Calculated properties

| Crystal | Symmetry | Functional | Calculated band gap [eV] | experiment |
|---|---|---|---|---|
| epsilon-indium monoselenide | P-6m2, #187 | HSE06@PBE | 0.89 | band gap = 1.31 eV (4 K, near-band-edge photoluminescence peak) |